{"formula": "CdAlAsSe", "sg": "Pmm2", "xc": "r2SCAN+rVV10", "total magnetic moment per atom [Bohr magnetons per atom]": 0.0}
{"formula": "ThZnAsN", "sg": "P4/nmm, No. 129", "xc": "HSE06 with spin-orbit coupling where it matters, at 300 K", "m*_DOS,e (HSE06) [m₀]": 0.29}
{"formula": "Ti₂V₃C₅", "sg": "C2/m, No. 12", "xc": "r2SCAN with the coupling to phonons", "r2SCAN Sommerfeld coefficient [mJ/(mol K²)]": 18.50}
{"formula": "Pd₂Bi", "sg": "I4/mmm, No. 139", "xc": "DFT (r2SCAN)", "density ρ [g/cc]": 12.54, "energy relative to the most stable decomposition products [meV per atom]": 31, "cohesive energy (E_coh) [eV atom⁻¹]": 3.72, "Fermi-level density of states [per eV per atom]": 0.39}
{"formula": "BaTi(PO4)2", "sg": "C2/c", "xc": "DFT (r2SCAN)", "incompressibility [GPa]": 67}
{"formula": "BiGaO3", "sg": "Pcca", "xc": "MPB, on r2SCAN with the gap of HSE06", "short-wavelength limit of anomalous group-velocity dispersion in a waveguide [nm]": 675}
{"formula": "Ba₃Lu₂O₆", "sg": "I4/mmm, No. 139", "xc": "DD-r2SCANH with spin-orbit coupling", "calculated energy gap [eV]": 4.8}
{"formula": "Ti₂VC₃", "sg": "Immm, No. 71", "xc": "DFT (r2SCAN)", "incompressibility [GPa]": 282}
{"formula": "3R-TaS₂", "sg": "R3m, No. 160", "case": "(0001) surface plane", "xc": "r2SCAN+rVV10", "surface energy per unit area [J/m^2]": 0.2}
{"formula": "BeCdGe₂As₄", "sg": "I-4, No. 82", "case": "temperature: 300", "xc": "Boltzmann equation in PET-MAD, on a structure that the potential relaxed and DFT didn't", "proportion of lattice thermal conductivity due to interband phonon tunnelling at 300 K (Boltzmann transport, machine-learned interatomic potential) [%]": 0.34, "4ph share of the total scattering rate of heat-carrying phonons at 300 K (phonon BTE with an ML potential) [%]": 9.5, "thermal-conductivity-weighted median phonon mean free path at 300 K from the BTE with a machine-learning interatomic potential [nm]": 224.7, "a-axis lattice thermal conductivity at 300 K (BTE, machine-learned potential) [W/mK]": 14.52, "lattice contribution to the thermal conductivity along b at 300 K (Boltzmann transport, ML interatomic potential) [W/mK]": 14.52, "phonon thermal conductivity along the c axis at 300 K from the BTE with an ML potential [W/mK]": 11.62}
{"formula": "eulytine-type Bi₄Ge₃O₁₂", "xc": "hybrid DFT (HSE06)", "E_f [eV atom⁻¹]": -1.5}
{"formula": "Ba₃Hf₂O₇", "sg": "I4/mmm, No. 139", "xc": "PBEsol, on the structure from r2SCANh, of the electrons alone, at long wavelengths", "index of refraction (GGA-PBEsol)": 2.134, "PBEsol-calculated refractive-index anisotropy Δn": 0.010}
{"formula": "ZrSiO₄", "sg": "I4₁/amd, No. 141", "case": "temperature: 300", "xc": "Boltzmann equation in PET-MAD, on a structure that the potential relaxed and DFT didn't", "proportion of lattice thermal conductivity due to interband phonon tunnelling at 300 K (Boltzmann transport, machine-learned interatomic potential) [%]": 1.57, "4ph share of the total scattering rate of heat-carrying phonons at 300 K (phonon BTE with an ML potential) [%]": 4.0, "thermal-conductivity-weighted median phonon mean free path at 300 K from the BTE with a machine-learning interatomic potential [nm]": 49.2, "a-axis lattice thermal conductivity at 300 K (BTE, machine-learned potential) [W/mK]": 20.20, "lattice contribution to the thermal conductivity along b at 300 K (Boltzmann transport, ML interatomic potential) [W/mK]": 20.20, "phonon thermal conductivity along the c axis at 300 K from the BTE with an ML potential [W/mK]": 29.64, "experiment": "thermal conductivity 4.01 W/(m K) (zircon, single crystal, in the basal plane, 318.7 K, natural crystal with some impurity), thermal conductivity 4.05 W/(m K) (zircon, single crystal, along c, 311 K, natural mineral, high vacuum apparatus)"}
{"formula": "γ-In₂Se₃", "xc": "r2SCAN+rVV10, averaged at 300 K", "avg. mh* [m₀]": 2.10}
{"formula": "As", "sg": "R-3m, No. 166", "xc": "DFT (r2SCAN)", "E_f [eV atom⁻¹]": 0.0, "experiment": "As (γ, yellow, cubic): formation enthalpy 3.5 kcal/mol (298 K)"}
{"formula": "Hf₇TiO₁₆", "sg": "P-1, No. 2", "xc": "r2SCANh", "volume per atom [Å³ per atom]": 11}
{"formula": "MgZn3O4", "sg": "Pmn21", "xc": "r2SCAN+rVV10", "calculated minimum direct band gap [eV]": 1.91, "experiment": "MgZn3O4 (alloy, P63mc): band gap 3.83 eV (film, optical absorption)"}
{"formula": "rock-salt SrTe", "sg": "Fm-3m, No. 225", "xc": "hybrid DFT (HSE06)", "calculated minimum direct band gap [eV]": 3.26, "experiment": "smallest direct gap 3.6 eV (optical spectroscopy)"}
{"formula": "YNi₄Cu₈", "sg": "I4/mmm, No. 139", "case": "(210) surface plane, nonmagnetic calculation", "xc": "DFT (r2SCAN)", "surface energy per unit area [J/m^2]": 1.9}
{"formula": "FeIr", "sg": "Pm-3m, No. 221", "xc": "DFT (r2SCAN)", "shear modulus G [GPa]": 101, "Young's modulus [GPa]": 267}
{"formula": "B2 CaPd", "xc": "linear response in r2SCAN", "λep (r2SCAN)": 0.14}
{"formula": "GaSnBi", "sg": "I4mm, No. 107", "xc": "r2SCAN+rVV10", "majority-minus-minority spin polarisation of the current [%]": 0.00, "√⟨v_F²⟩ [10⁵ m/s]": 13.72, "smallest principal value of the plasma frequency tensor [eV]": 7.19, "resistivity–mean free path product [10⁻¹⁶ Ω m²]": 8.7, "minimum ρλ over the transport axes [10⁻¹⁶ Ω m²]": 7.3, "resistivity × electron MFP, worst axis [10⁻¹⁶ Ω m²]": 13.6}
{"formula": "Pr₂Cu₇Al₃", "sg": "P2/m, No. 10", "case": "(10-2) surface plane", "xc": "DFT (r2SCAN)", "surface energy per unit area [J/m^2]": 1.5}
{"formula": "YInS₃", "sg": "P2₁2₁2₁, No. 19", "xc": "DFT (r2SCAN)", "shear modulus G [GPa]": 27, "Young's modulus [GPa]": 72}
{"formula": "Zr₃TlS", "sg": "Cmcm, No. 63", "xc": "r2SCAN, from the optical spectrum", "plasma frequency ωp of the free electrons [eV]": 3.17}
{"formula": "CdGaO(BO3)", "sg": "Ccc2", "xc": "hybrid DFT (HSE06)", "calculated energy gap [eV]": 4.2}
{"formula": "PbHo₂O₂", "sg": "I4/mmm, No. 139", "xc": "hybrid DFT (HSE06)", "E_f [eV atom⁻¹]": -2.7}
{"formula": "Sc₂V₃O₈", "sg": "C2, No. 5", "xc": "DFT (r2SCAN)", "remark": "without LO-TO splitting", "highest-frequency Γ mode without LO–TO splitting [1/cm]": 651}
{"formula": "BeHgGe2As4", "sg": "I-4", "xc": "r2SCANh", "calculated energy gap [eV]": 0.9}
{"formula": "GeSiTe₃", "sg": "R3, No. 146", "case": "temperature: 300", "xc": "r2SCAN+rVV10", "lattice thermal conductivity along the c axis at 300 K (BTE, r2SCAN) [W/mK]": 0.45}
{"formula": "SiAsS", "sg": "P-1", "xc": "Boltzmann equation in r2SCAN+rVV10", "r2SCAN BTE coherent share of κ_lat at 300 K [%]": 0.62, "ratio of maximum to minimum directional lattice thermal conductivity at 300 K from the Boltzmann transport equation with the r2SCAN functional": 13.76, "lowest principal lattice thermal conductivity at 300 K from the phonon Boltzmann equation with r2SCAN force constants [W/mK]": 1.43, "r2SCAN Boltzmann-equation mean phonon linewidth relative to frequency at 300 K [%]": 0.88, "BTE-calculated mean phonon thermal conductivity κph at 300 K using the r²SCAN functional [W/mK]": 9.46}
{"formula": "Li3Pd4Cu2", "sg": "P-3m1", "xc": "DFT (r2SCAN)", "density ρ [g/cc]": 8.00, "energy relative to the most stable decomposition products [meV per atom]": 37, "cohesive energy (E_coh) [eV atom⁻¹]": 3.50, "Fermi-level density of states [per eV per atom]": 0.31}